DFT results

Compound & Space group & System & Theory & Remark & Result & experiment \\
\hline
monoclinic Cu5Ni & C2/m, #12 & -1% biaxial strain in the (001) plane & GGA-PBEsol & doubtful & mean biaxial stress (tension positive) -3.865 GPa & - \\
rock-salt SiC & Fm-3m & +3.6% uniaxial strain along [111], other dimensions held & GGA-PBE & without LO-TO splitting & highest phonon wavenumber at q = 0 (without LO–TO splitting) 333 1/cm & unstrained SiC (3C (zinc blende), F-43m): highest zone-centre phonon 797.5 cm⁻¹ (292 K, FTIR reflectance) \\
gold(I) chloride (AuCl) & - & 2D form, on the lattice of AuBr & PBE0@PBE & - & calculated smallest valence-to-conduction band gap at the same k-point 4.058 eV & - \\
orthorhombic PbCo2Sb3O8 & Ama2, #40 & - & PBE+U & - & formation energy from the elements -1.56 eV atom⁻¹ & - \\
LaBiGa2O6 & P4/mmm & at 6 GPa & DFT-LDA & - & calculated band-gap energy 2.58 eV & - \\
trigonal Nb3WSe7Te & P3m1, #156 & +1.5% biaxial strain in the (0001) plane & r2SCAN+D3(BJ) & doubtful & mean density of states in a window of roughly ±0.4 eV centred on E_F 0.551 states/eV per atom & - \\
orthorhombic lanthanum dititanate & Cmc21, #36 & -1.5% biaxial strain in the (001) plane & GGA-PBE & - & atomic volume 12.9 Å³/atom & unstrained La2Ti2O7 (P21): volume 12.65 Å³/atom (diffraction) \\
YGe2SbTe5 & P3m1 & +1.6% uniaxial strain along [0001] & HSE06@PBE & - & calculated smallest valence-to-conduction band gap at the same k-point 0.889 eV & - \\